{"compound": "tetragonal Pt3MnLa2As4", "space_group": "P-4m2", "system": "neutral Va_As (site 3 of 3), 30-atom cell, from the pure elements", "method": "r2SCAN+rVV10", "remark": "not the ground state; doubtful: it includes the strain energy of another functional's geometry", "formation energy [eV]": 2.63}
{"compound": "TlCNS", "space_group": "Pbcm", "system": "(010) surface, 6.7 Å film", "method": "GGA-PBEsol", "calculated direct band gap [eV]": 2.170}
{"compound": "TbHg", "space_group": "Pm-3m", "method": "GGA-PBEsol", "total magnetic moment per atom [μB/atom]": 2.97}
{"compound": "Zr3O", "space_group": "R-3c", "system": "H substituting for O, 1 in 8", "method": "GGA-PBEsol", "N(E) within ~0.4 eV of E_F [states/eV per atom]": 0.653}
{"compound": "orthorhombic InAgSe2(100)", "system": "3.7 Å film", "method": "HISS", "calculated E_g [eV]": 3.26, "experiment": "bulk InAgSe2 (chalcopyrite, I-42d): band gap = 1.24 eV"}
{"compound": "monoclinic NiC2N2S2", "space_group": "C2/m", "method": "PBEsol+SOC", "total magnetic moment per atom [μB/atom]": 0.29}
{"compound": "monoclinic InAu5(110)", "space_group": "P2/m", "system": "8.5 Å film", "method": "HSE06 hybrid DFT", "remark": "doubtful: the cells may differ in a second way, such as a distortion that only some of them made, so their differences needn't come from the stated change", "workfunction [eV]": 4.71}
{"compound": "Cu2Ag2TeO6", "system": "(010) surface slab, about 9 Å thick (on the ordered crystal's own axes), with Cr for the outermost Cu", "method": "HSE06 hybrid DFT", "total magnetic moment per atom [μB/atom]": 0.27}
{"compound": "monoclinic TaTe2", "space_group": "C2/m", "system": "Se_Te (site 3 of 3), 1 in 18", "method": "r2SCAN+D3(BJ)", "substitution energy E_sub [eV]": -0.78}
{"compound": "rhombohedral SnMgSi2O6", "space_group": "R3", "method": "HSEsol", "calculated direct band gap [eV]": 4.210, "directionally averaged hole effective mass (harmonic mean) [m_0]": 1.331}
{"compound": "trigonal V8Ta3Ti", "space_group": "P3m1", "system": "neutral Va_V (site 2 of 4), 36-atom cell", "method": "r2SCAN meta-GGA", "N(E) within ~0.4 eV of E_F [states/eV per atom]": 1.194}
{"compound": "tetragonal V2LaSi2C", "space_group": "P4/mmm", "system": "neutral Va_V, 24-atom cell, from the pure elements", "method": "optB86b-vdW", "remark": "doubtful: it includes the strain energy of another functional's geometry", "formation energy [eV]": 3.76}
{"compound": "monoclinic ZrScSr2O6", "space_group": "C2/m", "system": "N_O (3-fold site), 1 in 18", "method": "DFT-LDA", "remark": "doubtful: it includes the strain energy of another functional's geometry", "substitution energy E_sub [eV]": 4.83}
{"compound": "rhombohedral Fe(0001)", "space_group": "R-3m", "system": "3.9 Å film", "method": "EAM (force field)", "γ_surf [J m-2]": 1.42, "experiment": "Fe (phase not stated): mean surface energy = 2 J/m² (solid, at elevated temperature)"}
{"compound": "tetragonal In2GeSTe2(110)", "space_group": "I4mm", "system": "5.9 Å film", "method": "GGA-PBEsol", "γ_surf [J m-2]": 0.17}
{"compound": "rhombohedral Y8GeAs4S3", "space_group": "R-3m", "system": "Sn_As (site 2 of 2), 1 in 8", "method": "GGA-PBEsol", "N(E) within ~0.4 eV of E_F [states/eV per atom]": 0.248}
{"compound": "hexagonal Zr2Hf3Ge3", "space_group": "P63/mcm", "system": "In_Ge, 1 in 12", "method": "r2SCAN meta-GGA", "N(E) within ~0.4 eV of E_F [states/eV per atom]": 0.475}
{"compound": "tetragonal FeIn7P8", "space_group": "P-4m2", "system": "far pair", "method": "r2SCAN+rVV10", "total spin magnetic moment of the cell [Bohr magnetons]": 9.996, "largest on-site spin moment [Bohr magnetons]": 3.599}
{"compound": "rhombohedral HfSHBr", "space_group": "R3m", "system": "two-dimensional structure, 1 layer", "method": "HSE06+D3", "cleaving energy [J m-2]": 0.33}
{"compound": "Ag2SeO3", "space_group": "P21/c", "system": "P substituting for O (site 3 of 3), 8.33% P", "method": "MGGAC", "calculated maximum gap around the Fermi energy [eV]": 1.389, "calculated E_LUMO − E_HOMO [eV]": 0.000, "experiment": "undoped Ag2SeO3 (P21/c): band gap = 3.72 eV (powder, diffuse reflectance)"}
{"compound": "tetragonal Li2O(001)", "space_group": "P42/mnm", "system": "13.8 Å film", "method": "rigid-ion Morse (force field)", "γ_surf [J m-2]": 1.04}
{"compound": "trigonal TaZr2C2N", "space_group": "P3m1", "system": "Si_C (next to 3 Ta and 3 Zr), 1 in 8", "method": "SCAN+rVV10", "remark": "doubtful: it includes the strain energy of another functional's geometry", "substitution energy E_sub [eV]": 3.28}
{"compound": "Ba2SrAu6", "space_group": "P6/mmm", "system": "(10-10) surface, 7.1 Å film", "method": "HSE06 hybrid DFT", "remark": "doubtful", "workfunction [eV]": 3.04}
{"compound": "orthorhombic Al4Ga3MgSr2", "space_group": "C222", "system": "Ba_Sr, 1 in 6", "method": "GGA-PBEsol", "substitution energy E_sub [eV]": -0.04}